{"formula": "Li3Ba2F7", "sg": "P-421m", "xc": "DFT-r2SCAN", "electronic permittivity": 2.10, "lowest optical vibration at Γ [cm⁻¹]": 51, "highest vibration at Γ, with the longitudinal shift [cm⁻¹]": 645, "mean frequency of the polar vibrations [cm⁻¹]": 154}
{"formula": "monoclinic bismuth scandium oxide", "xc": "DFT-HSE06", "electronic permittivity": 4.83, "lowest optical vibration at Γ [cm⁻¹]": 52, "highest vibration at Γ, with the longitudinal shift [cm⁻¹]": 668}
{"formula": "tetragonal Hg2(CN)Cl", "sg": "P4mm", "xc": "DFT-r2SCAN", "electronic permittivity": 3.92}
{"formula": "monoclinic plumbous oxide", "sg": "P2_1/m", "xc": "DFT-r2SCAN", "electronic permittivity": 6.21}
{"formula": "zircon-type scandium orthovanadate", "xc": "DFT-r2SCAN", "electronic permittivity": 4.66, "lowest optical vibration [cm⁻¹]": 104, "highest vibration at Γ, with the longitudinal shift [cm⁻¹]": 975, "largest principal refractive index": 2.28, "largest principal Born charge of Sc [e]": 4.68}
{"formula": "w-BN", "sg": "P63mc", "xc": "DFT-r2SCAN", "electronic permittivity": 4.46, "expt.": "BN (F-43m): electronic permittivity = 4.5"}
{"formula": "tetragonal KLiSe", "sg": "P4/nmm", "xc": "DFT-r2SCAN", "electronic permittivity": 3.72}
{"formula": "wadeite-type potassium tetrasilicate", "xc": "DFT-r2SCAN", "electronic permittivity": 2.63}